Computed values

We ran B1WC on LuScCu2O2Te2 (No. 99) and found that its calculated smallest direct gap is 2.089 eV.
We ran HISS on the silver lithium cadmium oxide AgLiCdO2 (No. 12) and found that its calculated smallest direct gap is 1.834 eV.
We ran DD-RSH-CAM on KSrP (F-43m) and found that its calculated smallest direct gap is 2.620 eV.
When the mercury zinc selenide HgZnSe2 (No. 8) (external pressure of 4 GPa) is calculated with GGA-PBEsol (remark: doubtful: the gap is so narrow that the bands may be crossed or inverted), the calculated smallest direct gap is 0.049 eV.
When the magnesium zinc oxide Mg3ZnO4 (No. 187) (+3% [11-20] uniaxial strain) is calculated with GGA-PBEsol, the calculated smallest direct gap is 2.575 eV.
When Cd5S2Se3 (R3m) (-0.5% biaxial strain in the (0001) plane) is calculated with r²SCAN, the calculated smallest direct gap is 1.054 eV.
We ran HSE on MgSnHg2S4 (I-42m) and found that its calculated smallest direct gap is 2.131 eV.
When BaSiN2 (No. 122) ((110) biaxial strain, ε_∥ = +2.4%, ε_⊥ = 0) is calculated with GW (G0W0@r2SCAN), the calculated smallest direct gap is 3.599 eV. Experimentally, unstrained BaSiN2 (Cmce) has an optical gap of 4.1 eV (roughly, at an unstated temperature).
We ran r2SCAN+rVV10 on LaLuCN2O2 (No. 156) and found that its calculated smallest direct gap is 4.124 eV.
When Ba4AsTe2I (No. 139) is calculated with HSE, the calculated smallest direct gap is 1.475 eV.
When CsRb2TaTe4 (I-42m) is calculated with r2SCANh, the calculated smallest direct gap is 2.143 eV.
When the lead mercury selenide Pb3Hg2Se5 (No. 160) is calculated with DFT-LDA, the calculated smallest direct gap is 0.553 eV.
When KHF (No. 12) is calculated with DSH, the calculated smallest direct gap is 12.65 eV.
We ran GW (G0W0@HSE06) on Ba5Se4Te (Immm) and found that its calculated smallest direct gap is 3.197 eV.
When RbLi2SbBr6 (R-3) (+1.6% biaxial strain in the (0001) plane) is calculated with GGA-PBEsol, the calculated smallest direct gap is 2.908 eV.
We ran sX-LDA on the barium strontium magnesium arsenide BaSr3Mg2As4 (No. 8) and found that its calculated smallest direct gap is 1.271 eV.